Formula  Space group  System  expt.  Method  Volume [Å3/atom]
lithium strontium manganese phosphide Li2Sr4Mn3P6  Cmcm, orthorhombic  -  -  DFT-PBE  21.2
beta-silicon nitride  -  started as P63  volume = 10.42 Å³/atom (diffraction)  PET-OMat-S (machine-learned potential)  10.6
magnesium cadmium mercury telluride MgCd3Hg3Te7  R3m, rhombohedral  -  -  DFT-PBEsol  34.3
intermetallic FeIr2Ni  P4/mmm, tetragonal  -  -  DFT-PBE  13.0
titanium tungsten nitride TiWN  P3m1, trigonal  -  -  DFT-PBEsol  11.9
strontium bismuth niobium oxide Sr2BiNbO6  P4/mmm, tetragonal  -  -  MACE-MPA-0 (machine-learned potential)  15.6
magnesium tin oxide MgSnO2  P4/nmm, tetragonal  -  -  DFT (LDA)  13.9
hexagonal close-packed technetium  -  +1.2% uniaxial strain along [1-100]  unstrained Tc (P63/mmc): volume = 14.30 Å³/atom (diffraction)  DFT-PBEsol  14.0
D022 titanium trialuminide  I4/mmm, tetragonal  -  -  DFT (r2SCAN)  15.6
Ge2SbBiS5  P3m1, trigonal  -  -  rev-vdW-DF2  22.8
silicon (Si)  Pm-3m, cubic  -  Si (Fd-3m): volume = 20.02 Å³/atom (300 K, diffraction)  DFT-PBE  16.2
intermetallic Fe2PtNi9  P4/mmm, tetragonal  +2% uniaxial strain along [100]  -  DFT-PBE  11.5
WC-type tantalum nitride  -  -  volume = 10.78 Å³/atom (diffraction)  DFT-PBEsol  10.6
Zr2GeSiO8  P3, trigonal  -  -  DFT-PBEsol  24.0
LaAlSe3  I-4m2  -  -  DFT-PBE  30.2
gallium aluminum nitride Ga2AlN3  P3m1, trigonal  P3m1 order with 33% unlike pairs  -  MACE-MPA-0 (machine-learned potential)  11.4
aluminum gallium arsenide AlGa4As5  I-4, tetragonal  -  -  GFN1-xTB (tight binding)  23.5
TiHfCN  P4/mmm, tetragonal  -  -  DFT-PBEsol  10.8
As  Cmce  at 2 GPa  As (Cmce) at ambient pressure: volume = 22.13 Å³/atom (diffraction)  PBE+D3(BJ)  20.6
intermetallic CaPt5  P6/mmm, hexagonal  +1% biaxial strain in the (11-20) plane  -  PET-OMat-S (machine-learned potential)  18.7
CsCl-type RuSi  Pm-3m  -  -  DFT-PBE  12.6
IrO2  P42/mnm  -1.5% biaxial strain in the (001) plane  unstrained IrO2 (P42/mnm): volume = 10.68 Å³/atom (diffraction)  PET-OMat-S (machine-learned potential)  10.8
Cd5Se2Te3  I-4m2, tetragonal  -  -  bond-order (force field)  31.3
LaV5O12  R-3m  -  -  PBE+U  13.0